[hybrid DFT (HSE06)] Au2SnSb2 (C2/m): theoretical electronic band gap = 0.00 eV
[DFT (r2SCAN)] Fr2Tl2I3Br (Pm), +2% uniaxial strain along [001]: theoretical minimum vertical band gap = 3.443 eV
[LAK] Zr2SSeTe2 (P3m1), +1.6% uniaxial strain along [11-20], other dimensions held: density of states within about 0.2 eV of the Fermi energy = 0.421 states/eV per atom
[DD-RSH-CAM] SrO2 (C2/c), -1.5% biaxial strain in the (001) plane: theoretical minimum vertical band gap = 7.762 eV
[DFT (r2SCAN)] TaReSi (P-62m, hexagonal): V/N = 14.7 Å^3/atom
[HISS] TiNi4Cu (F-43m, cubic): incompressibility = 204 GPa
[DFT (PBEsol)] RuIrCu (P4/nmm, tetragonal): density of states within about 0.2 eV of the Fermi energy = 0.753 states/eV per atom, polycrystalline shear modulus in the Voigt-Reuss-Hill approximation = 149.7 GPa, Young's modulus E in the Hill approximation = 379.5 GPa, elastic tensor component C11 = 534.6 GPa, elastic tensor component C12 = 144.2 GPa, elastic tensor component C13 = 199.0 GPa
[DFT (r2SCAN)] Al5N2P2As (R3m, rhombohedral) (remark: without LO-TO splitting): highest-frequency Γ mode without LO–TO splitting = 725 cm-1
[DFT (r2SCAN)] CaFeOTe (P21/m, monoclinic): electron band mass = 1.36 m_0
[rigid-ion Morse (force field)] ZrGeO4 (zirconium orthogermanate) (I41/a, tetragonal), +3% biaxial strain parallel to (001): strain energy per atom = 32.45 meV/atom, mean in-plane stress σ_∥ (positive = tensile) = 15.34 GPa
[DFT (r2SCAN)] InGa5P3As3 (P3m1, trigonal): lowest ω_opt(Γ) (< 0 if imaginary) = 38.52 cm-1
[DFT (r2SCAN)] TiRuAl2 (F-43m, cubic): unit-cell parameter a = 6.118 Å, volumetric mass density = 5.887 g/cc, average nearest-neighbor distance = 2.649 Å
[DFT (r2SCAN)] Cs2SnCl4Br2 (I4/mmm, tetragonal) (remark: doubtful): harmonic mean of the directional hole effective masses = 1.500 m_0
[rVV10] CIN (R3m, rhombohedral), P = 2 GPa (remark: without LO-TO splitting): highest-frequency Γ mode without LO–TO splitting = 2144 cm-1 [observed: CIN (R3m) at ambient pressure: highest zone-centre phonon = 2172 cm⁻¹ (78 K, Raman)]
[DFT (PBEsol)] ordered Na0.5Li0.5TaS2 (P-3m1, trigonal), -0.5% biaxial strain parallel to (0001) (remark: without LO-TO splitting): highest-frequency Γ mode without LO–TO splitting = 438 cm-1
[DFT (PBEsol)] PdAl2 (Fm-3m): density of states within about 0.4 eV of the Fermi energy = 0.404 states/eV per atom
[hybrid DFT (HSE06)] Ta2Si (ditantalum silicide) (I4/mcm, tetragonal), +2.4% uniaxial strain parallel to [100] (remark: without LO-TO splitting): highest-frequency Γ mode without LO–TO splitting = 447 cm-1
[PET-MAD-S 1.6 (machine-learned potential)] CsCaLaCl6 (P312, trigonal): elastic tensor component C44 = 6.52 GPa, Voigt-Reuss-Hill Poisson ratio ν_VRH = 0.309, polycrystalline P-wave velocity = 2.680 km/s, aggregate shear-wave velocity V_S = 1.408 km/s, Debye characteristic temperature from elastic data = 139.3 K
[DFT (r2SCAN)] ScHf2B6 (P6/mmm, hexagonal): density of states within about 0.2 eV of the Fermi energy = 0.153 states/eV per atom
[DFT-LDA] PtPd3 (Cmmm): density of states within about 0.2 eV of the Fermi energy = 1.937 states/eV per atom, avg. Fermi velocity v_F = 2.820 10⁵ m/s
[hybrid DFT (HSE06)] Ba2ZrGeO6 (Fm-3m, cubic), at the lattice parameters of Ba2ZrSnO6: theoretical electronic band gap = 4.59 eV
[AM05] ordered Mg0.8Hg0.2O (C2/m, monoclinic): harmonic mean of the directional hole effective masses = 2.333 m_0
[r2SCAN+rVV10] HfInS (P4/nmm, tetragonal): V/N = 19.7 Å^3/atom
[hybrid DFT (HSE06)] ordered CaHf0.5Zr0.5N2 (P2/m, monoclinic): highest zone-center phonon frequency of the computed cell = 640.3 cm-1